First-principles data

Crystal  Symmetry  Case  Method  Remark  Result  measured
orthorhombic Si2GeO6  C222  +2.25% biaxial strain in the (001) plane, other dimensions held  vdW-DF2  doubtful  hole conductivity effective mass (directional harmonic mean) 2.829 m_0  -
tetragonal Ba3Mo2O7  I4/mmm  -3% biaxial strain in the (110) plane  DFT-r2SCAN  -  DOS near EF (about ±0.4 eV) 0.338 states/eV per atom  -
orthorhombic Zr3GeO8  Pmm2  -  SevenNet-0 (machine-learned potential)  -  cell volume per atom 11.6 A^3/atom  Zr3GeO8 (I-42m): volume = 10.91 Å³/atom (diffraction)
trigonal WMo3S4Se4  P3m1  +1% biaxial strain in the (0001) plane  r²SCAN+D3(BJ)  -  hole conductivity effective mass (directional harmonic mean) 0.864 m_0; energy relative to the unstrained structure 2.913 meV atom⁻¹; mean in-plane stress (negative in compression) 2.543 GPa  -
monoclinic BaSb2  P21/m  +3% uniaxial strain along [010], other dimensions held  DFT-PBE  doubtful  DOS near EF (about ±0.2 eV) 0.173 states/eV per atom  -
monoclinic Si2CGe  Cm  -1.2% biaxial strain in the (010) plane  DFT-PBEsol  -  cell volume per atom 14.7 A^3/atom  -
orthorhombic Cd3F2Br2Cl2  Fmmm  +2% uniaxial strain along [010], other dimensions held  DFT-PBEsol  -  orientationally averaged electronic relative permittivity εr,∞ 3.128  -
cubic perovskite LAO  -  -  DFT-PBEsol  -  effective mass of electrons 0.52 m_0  -
cubic germanium monoselenide  -  -  DFT (LDA)  -  compression modulus 71 GPa  GeSe (Pnma): bulk modulus = 37.9 GPa
orthorhombic Mn2PtPd  Pmmm  -  DFT-PBEsol  -  formation energy per atom -0.29 eV/atom  -
hexagonal ScInO3  P63/mmc  at 1.5 GPa  DFT-PBEsol  -  cell volume per atom 12.7 A^3/atom  -
orthorhombic iron(III) tantalate  Cmmm  -  DFT-PBEsol  not the ground state  cell volume per atom 11.2 A^3/atom  -
rhombohedral PbMg3S4  R3m  -  MACE-MPA-0 (machine-learned potential)  -  formation energy per atom -1.13 eV/atom  -
hexagonal Pd2Ge  P63/mmc  -  DFT-PBE  doubtful: the k-mesh, or the interpolation on it, may be too coarse  DOS near EF (about ±0.2 eV) 0.574 states/eV per atom  -
orthorhombic SrPbTi2O6  Pmm2  -0.75% biaxial strain in the (010) plane  DFT-PBEsol  -  unit cell dimension a 3.863 angstrom; lattice parameter b 7.835 angstrom; lattice parameter c 3.966 angstrom; mass density 6.730 g/cm^3; mean NN distance 2.030 angstrom; distance from strontium to the closest atom in its first coordination shell 2.645 angstrom  -
rhombohedral Li4Ag2ZnGa  R3m  -  DFT-PBEsol  -  mass density 5.310 g/cm^3; mean NN distance 2.662 angstrom; unit cell dimension a 4.373 angstrom; lattice parameter c 21.44 angstrom; mean distance d_avg of the 8 nearest atoms from the Ga site 2.676 angstrom  -
trigonal InAlN2  P3m1  +3% uniaxial strain along [0001]  DFT-PBEsol  -  energy relative to the unstrained structure 8.933 meV atom⁻¹; uniaxial stress σ (positive in tension) 7.743 GPa  -
Ti4GaAl3  Cmmm  -  PET-OMAD-S (machine-learned potential)  -  formation energy per atom -0.44 eV/atom  -
TaSiC2  P3m1  -  PET-MAD-S 1.6 (machine-learned potential)  -  compression modulus 209 GPa  -
CaPtCdSn  Amm2  -1.5% biaxial strain in the (010) plane  DFT-PBEsol  doubtful: the k-mesh, or the interpolation on it, may be too coarse  DOS near EF (about ±0.2 eV) 0.322 states/eV per atom  -
InGa2AlSb4  Pmm2  -  PET-OMAD-S (machine-learned potential)  -  modulus of rigidity (Hill average) 24.24 GPa; modulus of elasticity (Hill average) 61.98 GPa; polycrystalline Poisson's ratio ν (Hill average) 0.278; empirical Vickers hardness estimate 3.660 GPa; longitudinal sound velocity vl (polycrystalline) 3.861 km/s; aggregate shear-wave velocity VS 2.140 km/s  -
orthorhombic TiCoNi2  Amm2  -  DFT-PBE  -  unit cell dimension a 8.298 angstrom; lattice parameter b 5.072 angstrom; lattice parameter c 8.853 angstrom  -
rhombohedral LiAgCl2  R-3m  -  PET-MAD-S 1.6 (machine-learned potential)  -  formation energy per atom -1.36 eV/atom  -
cubic Co20Al3C6  Fm-3m  -  DFT-PBE  -  unit cell dimension a 10.33 angstrom  -